First-principles data

Q: What does HSE06 give for ZnBeSi₂N₄ (space group Pc, no. 7)?
A: The net magnetization is 0.00 μB per atom.

Task: estimate the r²SCAN result for Zr₂TcIn (space group P4/mmm, no. 123).
Answer: density 8.23 g/cc, energy above the convex hull of competing phases -8 meV per atom, crystal binding energy relative to isolated atoms 5.47 eV/atom and density of states at the Fermi level 0.26 per eV per atom

Task: estimate the the bands' velocities (r2SCAN, with PBEsol's spin-orbit correction) result for ZrTiIr (space group I4mm, no. 107) (spin-orbit: if heavy).
Answer: ħω_p (r2SCAN, incl. any SOC correction) 3.87 eV

Task: estimate the r2SCAN+rVV10 result for rhombohedral LaCuO₃.
Answer: bulk modulus B0 182 GPa

Q: What does Boltzmann equation in r2SCAN+D4 give for GeSeS (space group P21/c)?
A: The relative coherence contribution to the lattice thermal conductivity at 300 K (BTE, r2SCAN) is 3.00 %, the mean κ_lat at T = 300 K obtained by solving the phonon Boltzmann equation with r2SCAN force constants is 2.37 W/m·K, the mode-averaged phonon linewidth normalized by frequency at 300 K in r2SCAN with van der Waals corrections is 1.1 %, the minimum over directions of the lattice thermal conductivity κl at 300 K from r2SCAN Boltzmann transport is 0.93 W/m·K and the maximum-to-minimum directional phonon thermal conductivity ratio at 300 K from vdW-corrected r²SCAN is 4.2.

Q: What does Boltzmann equation in r2SCAN+rVV10 give for CdP₂ (space group I4₁22, no. 98)?
A: The relative coherence contribution to the lattice thermal conductivity at 300 K (BTE, r2SCAN) is 1.30 %, the κL anisotropy (max/min) at 300 K from the r²SCAN phonon BTE is 1.67, the minimum over directions of the lattice thermal conductivity κl at 300 K from r2SCAN Boltzmann transport is 4.54 W/m·K, the mean relative phonon linewidth at 300 K (BTE, r2SCAN) is 1.52 % and the mean κ_lat at T = 300 K obtained by solving the phonon Boltzmann equation with r2SCAN force constants is 5.56 W/m·K.
As measured, CdP2 (P43212) has a thermal conductivity of 15 W/(m K) (single crystal, 300 K).

Task: estimate the r²SCAN result for LaBiO₃ (space group R3c, no. 161).
Answer: max. k_t² 31.17 %, largest d33 over all crystal orientations 84.4 pC/N, e33,max 2.54 C/m², highest e31,f of a substrate-clamped film 3.03 C/m², maximum piezoelectric voltage constant g33 186.2 mV m/N and (e31,f²/ε)_max 30.7 GPa

Q: What does r²SCAN give for Sc₂BiSe(10-11) surface (space group P6₃/mmc, no. 194)?
A: The E_surf is 0.68 J/m^2.

Task: estimate the optB86b-vdW result for SrSbSe₂F (space group P4/nmm, no. 129).
Answer: average volume per atom 24.1 Å³/atom

Q: What does r²SCAN give for BiCuTe₂(01-12) surface (space group P3m1, no. 156)?
A: The E_surf is 0.24 J/m^2.

Task: estimate the linear response in r2SCAN result for NiPt₃Si₄ (space group P2₁/m, no. 11).
Answer: electron-phonon coupling constant λ 0.36

Q: What does HSE06 give for Ca₄Bi₂O₉ (space group P-3c1, no. 165)?
A: The calculated bandgap is 3.18 eV.

Q: What does r2SCAN, at 300 K with vibrations give for Ca₂RuO₄ (space group P2₁/c, no. 14)?
A: The phonon-corrected volume V at 300 K from the r2SCAN meta-GGA is 12.67 Å³/atom.
Experiment gives Ca2RuO4 (Pbca) a volume of 12.69 Å³/atom (diffraction).

Q: What does r²SCAN give for MgZnSnO₄ (space group P4₁22, no. 91)?
A: The bulk modulus B0 is 156 GPa.

Q: What does r²SCAN give for La₄IrO₇(20-3) surface (space group C2/m, no. 12)?
A: The E_surf is 0.89 J/m^2.

Task: estimate the r2SCAN+rVV10 result for Ag2HgSe2 (space group C2/m).
Answer: bulk modulus B0 30 GPa

Task: estimate the r2SCAN0 result for La₂Si₃O₉ (space group P6₃/m, no. 176).
Answer: electronic contribution to the dielectric constant 2.76, min. optical phonon freq. (Γ point) 72 cm^-1 and wavenumber of the highest vibrational mode at the Brillouin zone center with TO–LO splitting 1125 cm^-1

Q: What does r2SCAN+rVV10 give for PbSn₃ (space group P-4m2, no. 115)?
A: The modulus of elasticity in shear is 20 GPa and the Young's modulus is 51 GPa.

Task: estimate the r²SCAN result for In₂GaAs₃ (space group I-4m2, no. 119).
Answer: average volume per atom 26.5 Å³/atom

Q: What does Meep, on r2SCAN+rVV10 with the gap of HSE06 give for BaBS3 (space group P1)?
A: The efficiency η of a metalens zone (λ = 532 nm) is 44.8 %.

Q: What does r²SCAN give for stannite CuZn₂InS₄ (space group I-42m, no. 121)?
A: The electronic contribution to the dielectric constant is 6.57, the min. optical phonon freq. (Γ point) is 83 cm^-1, the wavenumber of the highest vibrational mode at the Brillouin zone center with TO–LO splitting is 352 cm^-1 and the mean polar phonon frequency is 232 cm^-1.

Q: What does r²SCAN give for B2 DyZn(110) surface?
A: The work function φ is 3.57 eV.

Task: estimate the r²SCAN result for the (102) surface of CsGaBr4 (space group Pnma).
Answer: E_surf 0.08 J/m^2

Task: estimate the HSE06 result for pseudobrookite-type FeTi₂O₅.
Answer: highest zone-centre vibrational wavenumber from HSE06, excluding the LO shift 778 cm^-1, IR intensity of the strongest mode (HSE06) 2779 km/mol per formula unit, summed intensity of all IR-active modes per unit volume with the HSE06 hybrid functional 126.39 km/mol per Å³, fraction of the total IR intensity in the strongest line (HSE06) 24 % and frequency ω of the mode with the highest IR intensity at the HSE06 level 380 cm^-1